Computed values

Q: What does DFT-r2SCAN give for Hf$_3$C$_2$S [P6$_3$/mmc]?
A: The calculated density is 11.61 g/cm3, the energy relative to the most stable decomposition products is -7 meV atom⁻¹, the E$_{coh}$ is 7.57 eV atom⁻¹ and the Fermi-level density of states is 0.15 per eV per atom.

Task: estimate the DFT-HSE06 result for CaSnO3 [Pnma].
Answer: theoretical VBM–CBM gap 4.19 eV
Experimentally, it has a band gap of 4.4 eV (powder, diffuse reflectance).

Q: What does DFT-r2SCAN give for the (111) surface plane of silver zinc manganese selenide AgZnMn$_4$Se$_8$ [F$\bar{4}$3m]?
A: The surface energy γ is 0.50 J m-2.

Q: What does G₀W₀@r²SCAN give for Ca7SiN6 [Pbcn] (start: r²SCAN)?
A: The minimum direct G0W0 band gap (r2SCAN starting point) is 3.15 eV and the lowest direct bandgap relative to the fundamental bandgap (one-shot GW from r2SCAN) is 0.00 eV.

Task: estimate the DFT-r2SCAN result for the titanium gallium antimonide Ti$_6$GaSb [Pm$\bar{3}$].
Answer: atomic volume 17.0 A^3/atom

Q: What does DFT-HSE06 give for ordered GaSb$_{0.5}$P$_{0.5}$ [R3m] (remark: without spin-orbit coupling)?
A: The theoretical VBM–CBM gap is 0.12 eV.

Task: estimate the G₀W₀@r²SCAN result for the scandium indium telluride Sc$_{10}$In$_3$Te$_3$ [P$\bar{6}$2m].
Answer: hot-electron lifetime at 2 eV (G0W0) 3.8 fs, G0W0 electron inelastic scattering length at 2 eV 0.5 nm, G0W0 electron inelastic scattering length at 5 eV 0.2 nm, hot-hole lifetime at 2 eV (G0W0) 2.8 fs and G0W0 hole inelastic mean free path at 2 eV 0.7 nm

Q: What does an optimally tuned hybrid with spin-orbit coupling give for ordered Ga$_{0.75}$Al$_{0.25}$N [Pm]?
A: The theoretical VBM–CBM gap is 4.26 eV.
Measurements on Ga0.75Al0.25N (alloy) find an optical gap of 4.2 eV (film, nanostructure, 10 K, approximate absorption edge, waveguide layer in GaN quantum dot heterostructure, photoluminescence excitation).

Task: estimate the Boltzmann equation in the hybrid HSE06, with Ge's mass set to 24.3 result for ordered MgSn$_{0.5}$Ge$_{0.5}$N$_2$ [Pc] (temperature: 300, grain: 20, mass of: Ge, mass: 24.3).
Answer: average κ$_L$ at 300 K (HSE06 BTE, one element's mass modified) 43.18 W m-1 K-1, lattice thermal conductivity along the most conductive direction at 300 K from the Boltzmann transport equation (HSE06, atomic mass of one element changed) 44.75 W m-1 K-1, lowest directional κ$_L$ at 300 K from the HSE06 phonon Boltzmann transport equation with one element's mass modified 42.09 W m-1 K-1, κ$_L$,max/κ$_L$,min at 300 K (HSE06 phonon BTE, mass of one element altered) 1.06, average isotopically pure lattice thermal conductivity at 300 K (BTE, HSE06, atomic mass of one element changed) 46.46 W m-1 K-1 and average fractional linewidth Γ/ω at T = 300 K from the HSE06 phonon BTE with a fictitious mass for one atomic species 0.39 %

Q: What does Meep, on PBEsol give for Co$_2$GeAs [P2$_1$/c] (gap: HSE06, wavelength: 365, period: 100, width: 30, height: 150)?
A: The wire-grid polarisation extinction ratio for 365 nm light is 38.1 dB and the 365 nm transmittance as a wire-grid polarizer is 63 %.

Task: estimate the DFT-r2SCAN result for the (311) surface plane of yttrium aluminum germanide Y$_2$Al$_2$Ge$_3$ [C2/m].
Answer: surface energy γ 0.89 J m-2

Q: What does DFT-r2SCAN give for BaTi(PO$_4$)$_2$ [C2/c]?
A: The shear modulus G is 43 GPa and the Young modulus is 106 GPa.

Task: estimate the DFT-HSE06 result for CuMnO2 [C2/m] (temperature: 300).
Answer: fraction of the scattering of heat-carrying phonons arising from four-phonon (4ph) processes in an HSE06 Boltzmann transport calculation at 300 K 12.9 % and MFP below which phonons contribute 50% of κ$_{lat}$ at 300 K (HSE06, BTE) 89.3 nm

Task: estimate the AMSET without the carriers' screening of phonons (r²SCAN's bands fitted to HSE06's, with spin-orbit coupling) result for Cu$_2$ZnSiTeS$_3$ [Cm].
Answer: relative contribution of polar optical phonons to hole scattering in the pure crystal at 600 K 93 %, p-type power factor anisotropy at 600 K (AMSET, best-axis peak over worst-axis value at the same doping) 20.2, doping-optimised p-type AMSET power factor along the most favourable axis at 600 K 49.6 μW/(cm K²), AMSET electrical conductivity at 600 K for a hole concentration of 10¹⁹ cm⁻³ 19 S/cm and hole mobility at p = 10¹⁹ cm⁻³ and 600 K (AMSET) 12 cm² V⁻¹ s⁻¹

Task: estimate the DFT-r2SCAN result for the hafnium zirconium nitride HfZr$_2$N$_4$ [Pnma] (temperature: 300).
Answer: lattice thermal conductivity along the most conductive direction at 300 K (BTE, r2SCAN) 9.47 W m-1 K-1, average lattice thermal conductivity κ$_L$ at 300 K without isotope scattering (Boltzmann transport equation, r2SCAN) 5.13 W m-1 K-1, relative weight of four-phonon processes in the scattering of heat-conducting phonons at 300 K (r2SCAN Boltzmann transport) 7.6 %, phonon mean free path at 50% cumulative lattice thermal conductivity at 300 K (BTE, r2SCAN) 11.3 nm, lattice thermal conductivity along the a axis at 300 K from the Boltzmann transport equation with r2SCAN 2.55 W m-1 K-1 and lattice thermal cond. κ$_{latt}$ ∥ b (T = 300 K, r2SCAN, Boltzmann eq.) 9.47 W m-1 K-1

Q: What does r²SCANh give for double perovskite Ca$_2$ScTaO$_6$?
A: The theoretical VBM–CBM gap is 5.24 eV.